{"formula": "sigma-Ta2Al", "sg": "P42/mnm", "case": "+2.4% biaxial strain in the (001) plane", "xc": "r²SCAN-L", "density of states N(E) averaged over approximately E_F ± 0.4 eV [states/eV per atom]": 0.647}
{"formula": "trigonal In3NAs2", "sg": "P3m1", "xc": "DFT (PBEsol)", "density of states N(E) averaged over approximately E_F ± 0.4 eV [states/eV per atom]": 0.135}
{"formula": "monoclinic Au2SnBi", "sg": "Cm", "xc": "optPBE-vdW", "remark": "doubtful", "density of states N(E) averaged over approximately E_F ± 0.4 eV [states/eV per atom]": 0.392}
{"formula": "monoclinic Zr3PdSi3", "sg": "C2/m", "case": "+4.5% biaxial strain in the (001) plane, other dimensions held", "xc": "DFT (PBEsol)", "density of states N(E) averaged over approximately E_F ± 0.4 eV [states/eV per atom]": 0.495, "strain energy per atom [meV/atom]": 71.68, "avg. in-plane stress (+ = tension) [GPa]": 13.53}
{"formula": "cubic ZrB12", "sg": "Fm-3m", "xc": "HISS", "density of states N(E) averaged over approximately E_F ± 0.4 eV [states/eV per atom]": 0.081}
{"formula": "Ru2CuAl6", "sg": "C2/c", "xc": "OFR2", "density of states N(E) averaged over approximately E_F ± 0.4 eV [states/eV per atom]": 0.478}
{"formula": "monoclinic BaFeCoP2", "sg": "C2", "xc": "BEEF-vdW", "density of states N(E) averaged over approximately E_F ± 0.4 eV [states/eV per atom]": 0.570}
{"formula": "tetragonal Pd10InHgSe2", "sg": "I4/mmm", "case": "-2% biaxial strain in the (001) plane", "xc": "r2SCAN meta-GGA", "density of states N(E) averaged over approximately E_F ± 0.4 eV [states/eV per atom]": 0.335}
{"formula": "trigonal VZrPt2S8", "sg": "P3m1", "case": "at 0.5 GPa", "xc": "MVS", "density of states N(E) averaged over approximately E_F ± 0.4 eV [states/eV per atom]": 0.259, "spin polarisation near the Fermi level [%]": 73.13, "maximum atom-resolved spin moment [μ_B]": 1.287}
{"formula": "orthorhombic PbAsSe", "sg": "Pnna", "xc": "revTPSS", "density of states N(E) averaged over approximately E_F ± 0.4 eV [states/eV per atom]": 0.396}
{"formula": "AuSe", "sg": "C2/c", "xc": "AM05", "density of states N(E) averaged over approximately E_F ± 0.4 eV [states/eV per atom]": 0.283}
{"formula": "orthorhombic Ti3Ru3IrPt2Sn3", "sg": "Imm2", "case": "+2.25% uniaxial strain along [100]", "xc": "rev-vdW-DF2", "remark": "doubtful: the average over energy may be far from the value at the Fermi level itself, and can even change the other way", "density of states N(E) averaged over approximately E_F ± 0.4 eV [states/eV per atom]": 0.406}
{"formula": "cubic MoZn12", "sg": "Im-3", "xc": "HSE12s", "density of states N(E) averaged over approximately E_F ± 0.4 eV [states/eV per atom]": 0.247}
{"formula": "trigonal WNb3S4Se2Te2", "sg": "P3m1", "xc": "r²SCAN+D3(BJ)", "density of states N(E) averaged over approximately E_F ± 0.4 eV [states/eV per atom]": 0.630}
{"formula": "trigonal VPt2SSe5", "sg": "P3m1", "case": "spins alternating (10-10) planes", "xc": "r²SCAN+rVV10", "density of states N(E) averaged over approximately E_F ± 0.4 eV [states/eV per atom]": 0.362, "maximum atom-resolved spin moment [μ_B]": 1.560}
{"formula": "trigonal VSn4S4Se6", "sg": "P3m1", "xc": "rev-vdW-DF2", "density of states N(E) averaged over approximately E_F ± 0.4 eV [states/eV per atom]": 0.315, "spin polarisation near the Fermi level [%]": 56.59, "maximum atom-resolved spin moment [μ_B]": 1.409}
{"formula": "monoclinic Ag3Zn8", "sg": "C2/m", "xc": "WC", "density of states N(E) averaged over approximately E_F ± 0.4 eV [states/eV per atom]": 0.231}
{"formula": "orthorhombic Ti3WO8", "sg": "Immm", "xc": "mBEEF", "density of states N(E) averaged over approximately E_F ± 0.4 eV [states/eV per atom]": 0.377, "spin polarisation near the Fermi level [%]": 60.35, "maximum atom-resolved spin moment [μ_B]": 0.932}
{"formula": "TiNiSi-type MnCoGe", "xc": "DFT-LDA", "density of states N(E) averaged over approximately E_F ± 0.4 eV [states/eV per atom]": 0.797, "spin polarisation near the Fermi level [%]": -21.04, "maximum atom-resolved spin moment [μ_B]": 2.801, "measured": "ordered moment 3.54 μB (for Mn, 1.2 K, neutron powder diffraction)"}
{"formula": "tetragonal Mn3Co4Ga", "sg": "P4/mmm", "xc": "r2SCAN meta-GGA", "density of states N(E) averaged over approximately E_F ± 0.4 eV [states/eV per atom]": 0.763, "spin polarisation near the Fermi level [%]": 38.39, "maximum atom-resolved spin moment [μ_B]": 3.141}
{"formula": "Pb4Fe3O8Cl", "sg": "P4/mmm", "case": "at 12 GPa", "xc": "DFT (PBEsol)", "remark": "doubtful: the average over energy may be far from the value at the Fermi level itself, and can even change the other way", "density of states N(E) averaged over approximately E_F ± 0.4 eV [states/eV per atom]": 0.415}
{"formula": "tetragonal FeSn4", "sg": "P4/mcc", "xc": "WC", "density of states N(E) averaged over approximately E_F ± 0.4 eV [states/eV per atom]": 0.573}
{"formula": "Cu4Co8Sn3Si", "sg": "R-3m", "case": "at 2 GPa", "xc": "DFT (PBEsol)", "remark": "doubtful: the average over energy may be far from the value at the Fermi level itself, and can even change the other way", "density of states N(E) averaged over approximately E_F ± 0.4 eV [states/eV per atom]": 1.064}
{"formula": "monoclinic Ta3WAs4", "sg": "Pm", "xc": "r2SCAN meta-GGA", "density of states N(E) averaged over approximately E_F ± 0.4 eV [states/eV per atom]": 0.368, "energy relative to the ordered Cc structure [meV/atom]": -1.419}
{"formula": "Fe13Ga3", "sg": "Amm2", "case": "at 5 GPa", "xc": "DFT (PBEsol)", "density of states N(E) averaged over approximately E_F ± 0.4 eV [states/eV per atom]": 0.920, "spin polarisation near the Fermi level [%]": -14.42, "maximum atom-resolved spin moment [μ_B]": 2.305}
{"formula": "tetragonal Ti4Ir2Co4NiPtAl4", "sg": "I-42m", "case": "+1% uniaxial strain along [001]", "xc": "DFT (PBEsol)", "density of states N(E) averaged over approximately E_F ± 0.4 eV [states/eV per atom]": 0.647, "spin polarisation near the Fermi level [%]": 13.47, "maximum atom-resolved spin moment [μ_B]": 0.749, "strain energy per atom [meV/atom]": 0.265, "uniaxial normal stress (compression negative) [GPa]": 0.373}
{"formula": "MnFe8Pt3", "sg": "Pmmm", "xc": "DFT (PBEsol)", "remark": "not the ground state", "density of states N(E) averaged over approximately E_F ± 0.4 eV [states/eV per atom]": 1.364, "spin polarisation near the Fermi level [%]": -13.66, "maximum atom-resolved spin moment [μ_B]": 2.635}
{"formula": "orthorhombic LaTiO3", "case": "+1.6% uniaxial strain along [001]", "xc": "r2SCAN meta-GGA", "density of states N(E) averaged over approximately E_F ± 0.4 eV [states/eV per atom]": 0.487, "strain energy per atom [meV/atom]": 1.632, "uniaxial normal stress (compression negative) [GPa]": 2.820}
{"formula": "monoclinic ordered NbMo2.5W2.5", "sg": "P2/c", "case": "+1% biaxial strain in the (001) plane", "xc": "r2SCAN meta-GGA", "density of states N(E) averaged over approximately E_F ± 0.4 eV [states/eV per atom]": 0.465, "strain energy per atom [meV/atom]": 5.248, "avg. in-plane stress (+ = tension) [GPa]": 5.216}
{"formula": "trigonal ZrSnSe2Te2", "sg": "P-3m1", "xc": "OFR2", "density of states N(E) averaged over approximately E_F ± 0.4 eV [states/eV per atom]": 0.255}
{"formula": "monoclinic Ag7AuIn2Sb", "sg": "Cm", "xc": "DFT-LDA", "density of states N(E) averaged over approximately E_F ± 0.4 eV [states/eV per atom]": 0.309}
{"formula": "orthorhombic TiRuSi", "sg": "Pnma", "xc": "r2SCAN meta-GGA", "remark": "doubtful: the average over energy may be far from the value at the Fermi level itself, and can even change the other way", "density of states N(E) averaged over approximately E_F ± 0.4 eV [states/eV per atom]": 0.441}